Simulation summary

We ran PBE on TaNb2C3 (Immm, no. 71) and found that its cell volume per atom is 11.2 Å³/atom.

When Pb2ZrTiO6 (I4mm) (+1.5% biaxial strain in the (001) plane, other dimensions held) is calculated with PBEsol (remark: without LO-TO splitting), the highest Γ-point phonon frequency is 776 cm⁻¹.

When ordered SnGe0.5Si1.5N4 (Pm, no. 6) (-3.6% uniaxial deformation along [001], cell otherwise fixed) is calculated with PBE+D3, the m_h* (harmonic average over directions) is 1.495 m0.

We ran r2SCAN on TiTaNb2Co4 (Amm2, no. 38) and found that its cell volume per atom is 13.6 Å³/atom.

When nitratine (sodium nitrate) (under 2 GPa pressure) is calculated with HSE06@PBE, the calculated direct gap E_g,dir is 5.522 eV.

When Cd5MgS5Se (P3m1, no. 156) (under 0.5 GPa pressure) is calculated with PBE, the CBM effective mass is 0.14 m0.

When TiGe2O6 (C2, no. 5) (under biaxial strain of -3% in the (010) plane, other dimensions fixed) is calculated with PBE, the strain energy is 6.977 meV per atom and the average in-plane stress (tensile positive) is -2.058 GPa.

When NaAs (P212121) (at 1 GPa) is calculated with PBEsol, the cell volume per atom is 23.0 Å³/atom.

We ran PBEsol on In2GaAlS6 (R3) and found that its formation energy is -0.70 eV atom⁻¹.

We ran r2SCAN on a sheet of CdTeMoO6 (-1.5% uniaxial strain in its plane, at right angles to a shortest lattice vector) and found that its average distance from each atom to its closest neighbor is 1.863 Å, its thickness d from the bottommost to the topmost atom is 7.852 Å, its minimum first-shell distance around O is 1.709 Å, its maximum distance from O to its first-shell neighbors is 1.888 Å and its lateral strain ε_lat (in-plane) is 1.243 %.

We ran PBE+D3(BJ) on copper antimony ditelluride (Pnma, no. 62) (remark: doubtful: the gap is so narrow that the bands may be inverted) and found that its CBM effective mass is 0.32 m0.

We ran PBE on Re2Al (I4/mmm, no. 139) and found that its density of states N(E) averaged over approximately E_F ± 0.2 eV is 0.451 states/eV per atom and its mean Fermi velocity ⟨v_F⟩ is 4.867 10⁵ m/s.

When C (Fd-3m) (-1% uniaxial strain along [001]) is calculated with LCBOP (force field), the lowest Γ-point phonon frequency excluding acoustic modes (imaginary reported as negative) is 1049 cm⁻¹.

When NaBaCeSbO6 (F-43m, no. 216) (uniaxial strain ∥ [111]: -0.5%) is calculated with PBEsol, the strain energy is 0.028 meV per atom and the uniaxial stress (tension positive) is -0.420 GPa.

Measurements on unstrained ZrGeO4 (I41/a) find a volume of 10.41 Å³/atom (diffraction). We ran MS2 on zirconium germanate (Pmn21, no. 31) (biaxially strained by +1.5% in the (100) plane) and found that its cell volume per atom is 11.4 Å³/atom.

We ran PBE+U on SrYCo4O7 (C2, no. 5) and found that its maximum local spin moment is 2.770 Bohr magnetons.